Crystal	Space group	experiment	Theory	Result
K2Ca3Si3O10	C2/c, monoclinic	-	r2SCAN	m_h* (18° from a*) 3.5 m₀; hole effective mass m_h* at 18° from [001] 7.5 m₀; hole effective mass along the b axis 25 m₀
Fe2(HPO3)3	P63/m, hexagonal	-	r2SCAN+U	basal-plane hole effective mass 18 m₀; hole mass parallel to the c-axis 8.3 m₀
Rb2PdBr3F	Amm2, orthorhombic	-	r2SCAN+rVV10	a-axis hole effective mass 1.5 m₀; hole effective mass along the b axis 23 m₀; hole mass parallel to the c-axis 45 m₀
Na6SeO6	R-3, rhombohedral	-	r2SCAN	basal-plane hole effective mass 16 m₀; hole mass parallel to the c-axis 27 m₀
CsTlV2Br8	R-3, rhombohedral	-	r2SCAN+U+rVV10	basal-plane hole effective mass 3.0 m₀; hole mass parallel to the c-axis 9.7 m₀
NiFeTeO6	P42nm	-	r2SCAN+U	basal-plane hole effective mass 1.2 m₀
WTe2	P-6m2, hexagonal	-	r2SCAN+rVV10	basal-plane hole effective mass 0.46 m₀; hole mass parallel to the c-axis 3.7 m₀
Cs2CrRhS4	C2/c, monoclinic	-	r2SCAN+rVV10	hole effective mass along the b axis 2.8 m₀; m_h* (5° from a*) 4.2 m₀; hole effective mass m_h* at 5° from [001] 6.5 m₀
PbCdI2Br2	C2/m, monoclinic	-	r2SCAN+rVV10	hole effective mass m_h* at 6° from [001] 0.64 m₀; hole effective mass along the b axis 1.5 m₀; m_h* (6° from a*) 1.7 m₀
C20H17NO8S2	P1, triclinic	-	r2SCAN+rVV10	m* of holes at 3° from the normal to (001) 2.9 m₀; hole mass m_h at 8 degrees from [110] 12 m₀; hole mass m_h at 3 degrees from [1−10] 46 m₀
Ag2CrO4	Fddd, orthorhombic	-	r2SCAN	hole effective mass along the b axis 1.2 m₀; a-axis hole effective mass 1.3 m₀; hole mass parallel to the c-axis 5.5 m₀
PbIF	P4/nmm, tetragonal	-	r2SCAN+rVV10	basal-plane hole effective mass 0.94 m₀; hole mass parallel to the c-axis 0.84 m₀
C7H14Ag2N4S2	P-1, triclinic	-	r2SCAN+rVV10	m* of holes at 4° from the a-axis 1.6 m₀; effective mass of holes at 5° to the ac-plane normal 23 m₀
Ba5Sb2O2	P4/mmm, tetragonal	-	r2SCAN+rVV10	basal-plane hole effective mass 0.28 m₀; hole mass parallel to the c-axis 0.61 m₀
NaYCoWO6	P21, monoclinic	-	r2SCAN+U	hole effective mass m_h* at 9° from [001] 2.3 m₀; hole effective mass along the b axis 6.4 m₀; m_h* (9° from a*) 8.6 m₀
SrMn2As2	I4/mmm	-	r2SCAN	basal-plane hole effective mass 2.2 m₀; hole mass parallel to the c-axis 0.41 m₀
C7H13InO2	P-1, triclinic	-	r2SCAN+rVV10	hole mass m_h at 12 degrees from [10−1] 1.5 m₀; hole mass m_h at 14 degrees from [101] 4.1 m₀; m_h* (14° from b) 7.8 m₀
C16H15BrN2OS2	P-1	-	r2SCAN+rVV10	m* of holes at 3° from the a-axis 6.8 m₀; hole effective mass m_h* at 12° from [001] 48 m₀
C8H6FKO3	P21/c, monoclinic	-	r2SCAN+rVV10	hole effective mass along the b axis 7.4 m₀; hole mass parallel to the c-axis 12 m₀
Ti2I3Cl3	Pm	-	r2SCAN+U+rVV10	hole effective mass along the b axis 1.3 m₀; m* of holes at 5° from the normal to (001) 28 m₀
C20H14N4	P-1, triclinic	-	r2SCAN+rVV10	hole effective mass m_h* at 8° from [001] 1.8 m₀; m_h* (8° from a*) 6.4 m₀; m_h* (4° from b) 10 m₀
YAcGeO5	C2/c, monoclinic	-	r2SCAN	hole mass parallel to the c-axis 0.70 m₀; hole effective mass along the b axis 34 m₀
Ba4Pt3O9	P1, triclinic	-	r2SCAN	a-axis hole effective mass 2.2 m₀; hole mass m_h at 2 degrees from [011] 28 m₀
GdNHBr	P63mc, hexagonal	-	r2SCAN+rVV10	basal-plane hole effective mass 1.6 m₀; hole mass parallel to the c-axis 4.0 m₀
ZnS	P3m1, trigonal	ZnS (P63mc): hole mass 1.4 m_e (along c, top); ZnS (α, P63mc): hole mass 0.5 m_e (in the basal plane)	r2SCAN	basal-plane hole effective mass 1.1 m₀; hole mass parallel to the c-axis 2.2 m₀
PdF2	Pbca, orthorhombic	-	r2SCAN	hole effective mass along the b axis 3.3 m₀; hole mass parallel to the c-axis 3.7 m₀; a-axis hole effective mass 5.7 m₀
Fr2Cu3NiF10	P-1, triclinic	-	r2SCAN+U	m* of holes at 14° from the a-axis 4.6 m₀; m_h* (10° from b) 22 m₀
C12H10Br2N2	P21/c	-	r2SCAN+rVV10	hole effective mass along the b axis 3.1 m₀; hole mass m_h at 3 degrees from [101] 4.7 m₀; hole mass m_h at 9 degrees from [10−1] 11 m₀
CaAl2Si3O10·2H2O	Cc	-	r2SCAN	a-axis hole effective mass 1.9 m₀
C20H14CdO10	P-1, triclinic	-	r2SCAN+rVV10	hole mass m_h at 7 degrees from [1−1−1] 5.6 m₀; hole mass m_h at 29 degrees from [01−1] 9.2 m₀; m_h* (24° from a*) 33 m₀
TaSe2	Fmm2, orthorhombic	-	r2SCAN+rVV10	a-axis hole effective mass 0.76 m₀; hole mass parallel to the c-axis 2.1 m₀; hole effective mass along the b axis 2.5 m₀
Rb5PuO4	P-1	-	r2SCAN+rVV10	m* of holes at 13° from the normal to (001) 6.6 m₀; m* of holes at 13° from the a-axis 12 m₀; hole effective mass along the b axis 14 m₀